DFT results

When AlAs [R$\bar{3}$m] (on the lattice of AlSb) is calculated with DFT (PBEsol), the DOS near E$_F$ (about ±0.2 eV) is 0.558 states/eV per atom and the ⟨v$_F$⟩ is 10.74 10⁵ m/s. We ran PET-OMat-S (machine-learned potential) on L21 Cu$_2$CoSn and found that its V/N is 14 Å³ per atom. We ran CHGNet 0.3.0 (machine-learned potential) on Tl$_5$Bi$_3$ [I4/mcm] (+0.75% uniaxial strain along [100]) and found that its strain energy E$_s$ is 0.046 meV/atom and its uniaxial stress σ (positive in tension) is 0.059 GPa. When Li7Mn4CoO12 [C2] is calculated with DFT (PBEsol) (remark: not the ground state), the V/N is 8 Å³ per atom. When WSnSe$_4$ [Pmn2$_1$] is calculated with PBEsol+SOC, the calculated VBM–CBM gap is 0.0 eV. We ran DFT (PBE) on NaSbSTe [Pmm2] (at 2 GPa) and found that its V/N is 26 Å³ per atom. Experiment gives BaCd2P2 (P-3m1) a band gap of 1.46 eV (powder, photoluminescence). When BaCd$_2$P$_2$ [P$\bar{3}$m1] is calculated with DFT (r2SCAN), the calculated VBM–CBM gap is 1.1 eV. When ordered Ga$_{0.75}$Al$_{0.25}$P [P3m1] (-2% uniaxial strain along [0001]) is calculated with WC, the directional harmonic mean hole mass ⟨1/m$_h$*⟩⁻¹ is 0.269 m0.